Simulation summary

According to r²SCAN, Ca3AsBrCl2 in P4/mmm (on the lattice of Ca3SbBrCl2) has a calculated electronic band gap of 2.23 eV.

At the r²SCAN level, trigonal SnSi₅C₄Ge₂ in P3m1, trigonal shows a near-Fermi-level density of states (DOS, window half-width ≈ 0.4 eV) of 0.126 states/eV per atom.

According to LDA, cubic intermetallic MnCo₃ in Pm3̄m, cubic has a near-Fermi-level density of states (DOS, window half-width ≈ 0.2 eV) of 1.336 states/eV per atom, an avg. Fermi velocity vF of 2.876 10⁵ m/s, a DOS spin polarization near EF of 37.18 % and a maximum local spin moment of 1.741 Bohr magnetons. In the lab, Co0.75Mn0.25 (alloy, Fm-3m) shows an ordered moment of 0.6 μB (for Co, average moment).

At the r²SCAN level, monoclinic CdMg₄S₂Te₃ in Cm, monoclinic shows a static εr of 7.8.

According to PET-MAD-S 1.6 (machine-learned potential), trigonal LiScSeTe in P3m1, trigonal has an atomic volume of 25.6 Å3/atom.

According to LDA, cubic intermetallic HfNiRhIn in F4̄3m, cubic (cell parameters taken from HfRuRhIn) has a net spin moment of 0.00 Bohr magnetons per atom.

At the PBEsol level, cubic magnesium cadmium telluride (Mg₃CdTe₄) in P4̄3m, cubic (pressurized to 1 GPa) shows a lowest optical-branch frequency at the BZ center (negative for an imaginary mode) of 36.73 cm-1, a direction-averaged lattice contribution to the thermal conductivity at 300 K of 4.524 W/(m K) and a directionally averaged lattice thermal conductivity at 300 K without isotope scattering of 4.600 W/(m K).

At the HSE06 level, orthorhombic MoIrGeSi in Cmmm, orthorhombic shows a calculated electronic band gap of 0.00 eV.

At the MS-PBEl level, tetragonal Li₂ZnGeTe₄ in I4̄2m, tetragonal shows a calculated electronic band gap of 0.73 eV.

According to HISS, V2MnIr3 in P4/mmm has a net spin moment of 1.34 Bohr magnetons per atom.

According to PBEsol, trigonal intermetallic PdAuPtSn₂ in P3m1, trigonal (cell parameters taken from PdAuNiSn₂) has a near-Fermi-level density of states (DOS, window half-width ≈ 0.2 eV) of 0.355 states/eV per atom.

According to WC, Pt2SSe in P-4m2 has a calculated Eg (direct) of 0.166 eV.